First-principles data

PtPdNiSi (Pmc2₁, no. 26) by RPBE => energy of formation -0.3 eV/atom
YN (yttrium(III) nitride) (P6̄m2, no. 187) by PBEsol => volume 14 Å³/atom; vs measured: YN (Fm-3m): volume = 14.50 Å³/atom (diffraction)
Cs₂SbCl₆ (I4₁/amd, no. 141), -1.5% biaxial strain in the (100) plane by PBEsol => energy relative to the unstrained cell 1.078 meV/atom, mean in-plane stress, positive in tension -0.332 GPa
RhCoPt₂ (C2/m, no. 12) by SevenNet-l3i5 (machine-learned potential) => volume 14 Å³/atom
WPb2 (P6422) by PBE => volume 23 Å³/atom
wurtzite indium mononitride (P6₃mc, no. 186), +0.75% biaxial strain in the (10-10) plane by PET-OMat-S (machine-learned potential) (remark: without LO-TO splitting) => top optical phonon 527 cm-1; vs measured: InN (F-43m): highest zone-centre phonon = 457 cm⁻¹ (film, Raman scattering)
Ta₂O₅ (ditantalum pentoxide) (Cmmm, no. 65), at 2.5 GPa by PBE => lowest optical phonon at the zone centre (negative if imaginary) -35.71 cm⁻¹
Hg₄Te₃Se (P4̄3m, no. 215) by LDA => density 8.143 g/cm³, mean distance to the nearest neighbour 2.714 Å, lattice constant a 6.364 Å, mean distance from the Hg site to its 4 nearest neighbours 2.757 Å
ZrSi₇C₈ (Pm, no. 6) by TPSS => hole mass (harmonic mean over directions) 1.091 m_e
Zn2CdPb (F-43m) by r2SCAN => energy of formation 0.3 eV/atom
NiPS3 (C2/m) by PBE+D3(BJ) => theoretical band gap 0.4 eV; vs measured: band gap = 1.6 eV (monoclinic, approximate)
TiSnS4 (Imma), -0.5% uniaxial strain along [010] by SevenNet-l3i5 (machine-learned potential) => volume 23 Å³/atom
Al2PSb (R3m), at 2 GPa by PBEsol => hole mass (harmonic mean over directions) 0.231 m_e
TaVO₅ (P2/m, no. 10), +3% biaxial strain in the (001) plane, other dimensions held by PBEsol (remark: doubtful) => mean electron mass 1.32 m_e
ScCu₂AlO₄ (C2/m, no. 12) by PBEsol => lattice constant a 11.41 Å, lattice constant b 3.025 Å, lattice constant c 5.293 Å, density 4.836 g/cm³, mean distance to the nearest neighbour 1.873 Å, β of the conventional cell 98.69 °
rock-salt ScN (Fm-3m), +3.38% shear strain between [110] and [001] by LDA => lowest optical phonon at the zone centre (negative if imaginary) 303.3 cm⁻¹
α-lanthanum metaborate by PET-OMAD-S (machine-learned potential) => volume 11 Å³/atom; vs measured: volume = 10.53 Å³/atom (diffraction)
GaInAsBi (P3m1, no. 156) by HSE06 => theoretical band gap 0.0 eV
collapsed tetragonal CaFe2As2 (I4/mmm) by LDA => theoretical band gap 0.0 eV
WHfCSi (R3m, no. 160) by PW91 => mean Fermi velocity 3.681 10⁵ m/s
TiHfS₂Se₂ (P2/m, no. 10) by PBEsol (remark: doubtful) => density of states within about 0.2 eV of the Fermi level 0.159 states/eV per atom
PtNi₃Al₄ (Cmmm, no. 65) by PBE (remark: doubtful: it includes the strain energy of another functional's geometry) => energy of formation -0.7 eV/atom
Ba₂ZrTiO₆ (P4/mmm, no. 123), -0.5% biaxial strain in the (110) plane by PBE => volume 14 Å³/atom
Ba₂ZrMnO₆ (P4/mmm, no. 123) by PBEsol (remark: doubtful) => density of states within about 0.2 eV of the Fermi level 0.268 states/eV per atom, spin polarisation near the Fermi level 85.59 %